Compound; Symmetry; System; measured; Theory; Result
C1 Hf1 N2 Nb2; P-3m1; -; -; r²SCAN; V/N 11 A^3/atom
2H-Ag; -; +3% uniaxial strain along [1-100], other dimensions held; unstrained Ag (Fm-3m): plasma energy = 9 eV (approximate, Drude plasma energy); revPBE; "DOS near E_F (about ±0.2 eV) 0.291 states/eV per atom; Fermi velocity averaged over the Fermi surface 13.40 10⁵ m/s; ħω_p (directional average) 8.859 eV; ρ × λ (directional average) 8.823 10⁻¹⁶ Ω m²; σ_uniaxial (tensile > 0) 3.775 GPa"
ordered In0.5Al0.5P; P3m1; -1.5% biaxial strain in the (0001) plane; -; GGA-PBEsol; V/N 22 A^3/atom
PbFCl-type LaSF; -; +3% biaxial strain in the (001) plane, other dimensions held; -; GGA-PBEsol; "energy relative to the unstrained structure 21.30 meV/atom; mean biaxial stress (tension positive) 6.038 GPa"
3C-SiC; F-43m; -1.2% biaxial strain in the (001) plane; -; DFT-LDA; "energy relative to the unstrained structure 4.157 meV/atom; mean biaxial stress (tension positive) -5.579 GPa"
zinc blende GaAs; -; +1.5% biaxial strain in the (001) plane; "unstrained GaAs (F-43m): longitudinal speed of sound = 5.2 km/s (293 K), transverse speed of sound = 3.35 km/s (single crystal, 300 K, piezoelectrically active shear mode); unstrained GaAs (cubic, F-43m): Debye temperature = 344 K"; GGA-PBEsol; "polycrystalline longitudinal sound velocity 4.816 km s⁻¹; v_t (polycrystal) 2.843 km s⁻¹; θ_D from elastic constants 329.5 K"
ordered Ca0.25Ba0.75; Pm-3m; -; -; PET-OMAD-S (machine-learned potential); V/N 54 A^3/atom
shandite Ni3Sn2S2; -; -; resistivity = 40 μΩ cm (polycrystal, 98% dense, 300 K, Linseis LSR3-800); GGA-PBEsol; bulk resistivity at room temperature 43 μΩ-cm
half-Heusler ZrCoAs; -; -; -; PET-OMAD-S (machine-learned potential); V/N 16 A^3/atom
α-AlH3; -; -; bulk modulus = 47.9 GPa (298 K, DAC XRD compression); PET-OMAD-S (machine-learned potential); compression modulus 34 GPa
CaC2-type LaC2; -; +1.2% biaxial strain in the (001) plane; unstrained LaC2 (I4/mmm): volume = 16.95 Å³/atom (diffraction); PET-OMat-S (machine-learned potential); V/N 17 A^3/atom
CuAl2-type Zr2Ni; -; on the lattice of Zr2Si; -; GGA-PBEsol; bulk resistivity at room temperature 93 μΩ-cm
B2 RuAl; Pm-3m; -; -; GGA-PBE; "DOS near E_F (about ±0.2 eV) 0.813 states/eV per atom; Fermi velocity averaged over the Fermi surface 5.454 10⁵ m/s; ħω_p (directional average) 7.683 eV; ρ × λ (directional average) 5.630 10⁻¹⁶ Ω m²"
ordered Sc0.5In0.5N; P3m1; +3.6% biaxial strain in the (0001) plane; -; MACE-MPA-0 (machine-learned potential); V/N 14 A^3/atom
Ag1 Sc1 Se2; P-3m1; -; -; DFT-LDA; average electron effective mass 0.40 m_0
Rb; Im-3m; -; C11 = 2.96 GPa (cubic, single crystal, 170 K), C12 = 2.44 GPa (single crystal, 298 K), C44 = 1.71 GPa (cubic, single crystal, 170 K); PET-OMAD-S (machine-learned potential); "c11 4.37 GPa; c12 4.27 GPa; c44 1.75 GPa"